Calculated properties

La2Ti4Co3Ir in Amm2 / r2SCAN / formation energy: -0.30 eV per atom
rhombohedral Ra4AsP3H4 in #160 / r²SCAN+D3(BJ) (remark: doubtful: it includes the strain energy of another functional's geometry) / formation energy: -0.83 eV per atom
Lu2AgP2O in C2/m / optB88-vdW (remark: doubtful: it includes the strain energy of another functional's geometry) / formation energy: -1.68 eV per atom
tetragonal NaGaS2 in #140 / MS1 / formation energy: -0.96 eV per atom
trigonal In5AlSb5As in #156 / r2SCAN / formation energy: -0.25 eV per atom
tetragonal Co2TiAl in #123 / optB88-vdW / formation energy: -0.58 eV per atom [experiment: Co2TiAl (Fm-3m): formation enthalpy = -220 kJ/mol (powder, 298 K, high-temperature direct synthesis calorimetry)]
Sr2CN2I2 in C2/m / PBEsol / formation energy: -1.35 eV per atom
tetragonal RbAlSe2 in #140 / PET-OMAD-S (machine-learned potential) / formation energy: -1.09 eV per atom
hexagonal KPbSb in #186 / AM05 / formation energy: -0.27 eV per atom
orthorhombic caesium lead iodide in #63 / LDA (remark: doubtful: it includes the strain energy of another functional's geometry) / formation energy: -1.30 eV per atom [experiment: CsPbI3 (Pnma): formation enthalpy = -538.9 kJ/mol (solution calorimetry in DMSO)]
trigonal In3NSb2 in #156 / r2SCAN / formation energy: 0.16 eV per atom
orthorhombic TiSi4C5 in #44 / PET-OMAD-S (machine-learned potential) / formation energy: -0.16 eV per atom
orthorhombic Ti3WN2 in #44 / r2SCAN / formation energy: -1.13 eV per atom
orthorhombic TaW2Mo in #44 / RPA@r²SCAN / formation energy: -0.08 eV per atom
tetragonal silver aluminum diselenide in #115 / r2SCAN / formation energy: -0.71 eV per atom
orthorhombic Al3PSb2 in #44 / r²SCAN+D3(BJ) (remark: doubtful: it includes the strain energy of another functional's geometry) / formation energy: -0.34 eV per atom
Zn4InHg3Al4 in I4mm / PBEsol / formation energy: 0.06 eV per atom
rhombohedral Al5NP3As in #160 / MS0 (remark: doubtful: it includes the strain energy of another functional's geometry) / formation energy: -0.69 eV per atom
FrGe2F5 in I4/mmm / PBEsol / formation energy: -2.12 eV per atom
rhombohedral cadmium germanium nitride in #166 / RPA@r²SCAN / formation energy: 0.74 eV per atom
cubic HfNi4Au in #216 / r²SCAN+rVV10 / formation energy: -0.44 eV per atom
monoclinic K3Tl2InO6 in #12 / r²SCAN+D3(BJ)-ATM / formation energy: -1.44 eV per atom
tetragonal Ca2AgInTe4 in #121 / HSE06 / formation energy: -0.96 eV per atom
rhombohedral Hg3Sn2Se2Te3 in #160 / optB88-vdW (remark: doubtful: it includes the strain energy of another functional's geometry) / formation energy: -0.15 eV per atom
SnGe2SeTe2 in P3m1 / LDA / formation energy: -0.21 eV per atom
orthorhombic Mg7CdO8 in #65 / PBEsol / formation energy: -2.56 eV per atom
rhombohedral Na2LiInBr6 in #146 / vdW-DF-cx (remark: doubtful: it includes the strain energy of another functional's geometry) / formation energy: -1.49 eV per atom
tetragonal Ba4H4At3I in #107 / r²SCAN+SOC / formation energy: -1.31 eV per atom
Mg2AuRh in P4/mmm / PET-OMAD-S (machine-learned potential) / formation energy: -0.53 eV per atom
tetragonal LaHfCu2 in #123 / PBEsol / formation energy: -0.08 eV per atom
tetragonal NbZn2Ga in #123 / r2SCAN / formation energy: -0.31 eV per atom
monoclinic La2Al2Se3S in #6 / HSE06 / formation energy: -1.53 eV per atom